DFT results

PBEsol+SOC gives F4 Tl2 V1 (space group I4/mmm) a density of states within about 0.2 eV of the Fermi level of 0.414 states/eV per atom, a largest spin moment on one atom of 2.487 μB and a largest orbital moment on one atom, in size of 0.041 μB.
DFT (PBEsol) gives Mn3 Pd1 (space group Pm-3m) a density of states within about 0.2 eV of the Fermi level of 1.252 states/eV per atom, a mean Fermi velocity of 3.250 10⁵ m/s, a spin polarisation near the Fermi level of 16.37 % and a largest spin moment on one atom of 0.481 μB.
r2SCAN meta-GGA predicts that V3 W5 (space group P4/mmm) (on the lattice of Ta3W5) has a density of states within about 0.2 eV of the Fermi level of 0.625 states/eV per atom.
r2SCAN meta-GGA gives Co3 Mn1 (space group Pm-3m) a density of states within about 0.2 eV of the Fermi level of 0.753 states/eV per atom, a mean Fermi velocity of 3.261 10⁵ m/s, a spin polarisation near the Fermi level of -58.70 % and a largest spin moment on one atom of 3.570 μB. Experiment gives Co0.75Mn0.25 (alloy, Fm-3m) an ordered moment of 0.6 μB (for Co, average moment).
r2SCAN meta-GGA gives alpha-Ca (+3% uniaxial strain along [111], other dimensions held) a density of states within about 0.2 eV of the Fermi level of 1.163 states/eV per atom, a mean Fermi velocity of 4.646 10⁵ m/s, a Drude plasma energy (mean over directions) of 4.703 eV, a Drude plasma energy (in the basal plane) of 4.777 eV, a Drude plasma energy (along c) of 4.550 eV and a resistivity times mean free path, ρλ (mean over directions) of 12.90 10⁻¹⁶ Ω m².
r²SCAN+D4 predicts that Au1 La1 Si1 (space group I-4m2) has a density of states within about 0.2 eV of the Fermi level of 0.575 states/eV per atom.
vdW-DF-cx gives O2 Pd1 Ru1 (space group R-3m) a density of states within about 0.2 eV of the Fermi level of 0.740 states/eV per atom and a mean Fermi velocity of 3.279 10⁵ m/s.
DFT (PBEsol) gives Ni1 Ru1 Sc2 (space group Fm-3m) a density of states within about 0.2 eV of the Fermi level of 0.434 states/eV per atom, a mean Fermi velocity of 4.332 10⁵ m/s, a shear modulus (Hill average) of 59.94 GPa, a Young's modulus (Hill average) of 157.3 GPa, an elastic constant C11 of 216.0 GPa and an elastic constant C12 of 101.6 GPa.
r2SCAN meta-GGA gives Cu4 O1 S3 (space group I-42m) (at 7.5 GPa) a density of states within about 0.2 eV of the Fermi level of 0.407 states/eV per atom.
optB88-vdW predicts that Ge2 Ta1 Ti3 (space group I4mm) has a density of states within about 0.2 eV of the Fermi level of 0.772 states/eV per atom.
optB88-vdW gives Cu1 Mg1 Pd2 (space group Fm-3m) a density of states within about 0.2 eV of the Fermi level of 0.180 states/eV per atom and a mean Fermi velocity of 9.607 10⁵ m/s.
DFT (PBEsol) gives Mn1 Mo2 Ti1 (space group F-43m) (on the lattice of WMo2Mn) a density of states within about 0.2 eV of the Fermi level of 0.722 states/eV per atom and a mean Fermi velocity of 4.050 10⁵ m/s.
DFT (PBEsol) predicts that As1 Cu2 La1 P1 (space group I4mm) (on the lattice of LaRu2AsP) has a density of states within about 0.2 eV of the Fermi level of 0.368 states/eV per atom, a Drude plasma energy (mean over directions) of 4.506 eV, a Drude plasma energy (in the basal plane) of 3.581 eV, a Drude plasma energy (along c) of 5.939 eV, a resistivity times mean free path, ρλ (mean over directions) of 15.93 10⁻¹⁶ Ω m² and a resistivity times mean free path, ρλ (in the basal plane) of 22.68 10⁻¹⁶ Ω m².
HSE06 hybrid DFT gives Au1 Co1 Ni1 (space group I4mm) (remark: doubtful: the cell isn't fully relaxed) a density of states within about 0.2 eV of the Fermi level of 0.428 states/eV per atom, a spin polarisation near the Fermi level of -55.49 % and a largest spin moment on one atom of 2.341 μB.
r2SCAN meta-GGA predicts that Al1 Cu1 Ga2 La1 (space group Imm2) (on the lattice of LaPtGa2Al) has a density of states within about 0.2 eV of the Fermi level of 0.271 states/eV per atom, a Drude plasma energy (mean over directions) of 4.415 eV and a resistivity times mean free path, ρλ (mean over directions) of 19.10 10⁻¹⁶ Ω m².
OFR2 gives Bi2 Pd1 (space group Fm-3m) a density of states within about 0.2 eV of the Fermi level of 0.335 states/eV per atom and a mean Fermi velocity of 8.216 10⁵ m/s.
optB88-vdW predicts that Co1 Si1 (space group Pnma) (+2.4% biaxial strain in the (001) plane) has a density of states within about 0.2 eV of the Fermi level of 0.771 states/eV per atom, an energy relative to the unstrained cell of 13.17 meV/atom and a mean in-plane stress, positive in tension of 6.934 GPa.
r2SCAN meta-GGA gives MgScCu4 (space group F-43m) a density of states within about 0.2 eV of the Fermi level of 0.488 states/eV per atom.
DFT-LDA predicts that Al6 Hf2 Zr1 (space group P6/mmm) has a density of states within about 0.2 eV of the Fermi level of 0.464 states/eV per atom.
WC gives A15 Nb3Au (+3% biaxial strain in the (111) plane) a density of states within about 0.2 eV of the Fermi level of 1.387 states/eV per atom, an energy relative to the unstrained cell of 19.42 meV/atom and a mean in-plane stress, positive in tension of 5.954 GPa.
HSE06 hybrid DFT gives Al2 Mg1 Sr1 Zn1 (space group Imm2) a density of states within about 0.2 eV of the Fermi level of 0.356 states/eV per atom.
r²SCAN-L predicts that Cd1 Fe2 P1 Si1 (space group I4mm) (remark: doubtful: the average over energy may be far from the value at the Fermi level itself, and can even change the other way) has a density of states within about 0.2 eV of the Fermi level of 0.837 states/eV per atom.
DFT (PBEsol) predicts that Ir1 Pt1 (space group P4/nmm) (on the lattice of FePt) has a density of states within about 0.2 eV of the Fermi level of 1.025 states/eV per atom and a mean Fermi velocity of 4.861 10⁵ m/s.
DFT-LDA gives B4 Cr1 (space group Immm) (+1.6% uniaxial strain along [100], other dimensions held) a density of states within about 0.2 eV of the Fermi level of 0.115 states/eV per atom, an energy relative to the unstrained cell of 2.772 meV/atom and a uniaxial stress, positive in tension of 7.824 GPa.